{"formula": "Ga15CrV47BC16", "sg": "Pm", "xc": "DFT-r2SCAN", "B_0 [GPa]": 194}
{"formula": "Be2OS", "sg": "I-42d", "xc": "DFT-r2SCAN", "B_0 [GPa]": 143}
{"formula": "CoLaO3", "sg": "P21/m", "xc": "r2SCAN+U", "B_0 [GPa]": 157, "lab value": "CoLaO3 (R-3c): bulk modulus 135 GPa (powder, 290 K, neutron diffraction to 6 GPa)"}
{"formula": "LaRbO2", "sg": "R-3m", "xc": "DFT-r2SCAN", "B_0 [GPa]": 71}
{"formula": "RbGeI2Cl", "sg": "Cm", "xc": "r2SCAN+rVV10", "B_0 [GPa]": 14}
{"formula": "Sb2TeSe2", "sg": "Pnma", "xc": "r2SCAN+rVV10", "B_0 [GPa]": 28}
{"formula": "SnZn4PbO4", "sg": "P1", "xc": "r2SCAN+rVV10", "B_0 [GPa]": 76}
{"formula": "Bi3B4Br5", "sg": "P1", "xc": "r2SCAN+rVV10", "B_0 [GPa]": 17}
{"formula": "AlZnIrCo", "sg": "F-43m", "xc": "DFT-r2SCAN", "B_0 [GPa]": 185}
{"formula": "Ni3Mn2Si", "sg": "P63/mmc", "xc": "DFT-r2SCAN", "B_0 [GPa]": 168}
{"formula": "SiOS3", "sg": "P31", "xc": "r2SCAN+rVV10", "B_0 [GPa]": 10}
{"formula": "CuCo2O4H", "sg": "P21/m", "xc": "DFT-r2SCAN", "B_0 [GPa]": 167}
{"formula": "anhydrite II (CaSO4)", "xc": "r2SCAN+rVV10", "B_0 [GPa]": 73, "lab value": "bulk modulus 52.2 GPa (orthorhombic, single crystal, 298 K, Reuss value from single-crystal elastic constants)"}
{"formula": "CoSeO3·H2O", "sg": "P21/c", "xc": "r2SCAN+U+rVV10", "B_0 [GPa]": 35}
{"formula": "Hf3B4Bi", "sg": "P-6m2", "xc": "DFT-r2SCAN", "B_0 [GPa]": 182}
{"formula": "ZnCu2GeTeS3", "sg": "Cm", "xc": "r2SCAN+rVV10", "B_0 [GPa]": 76}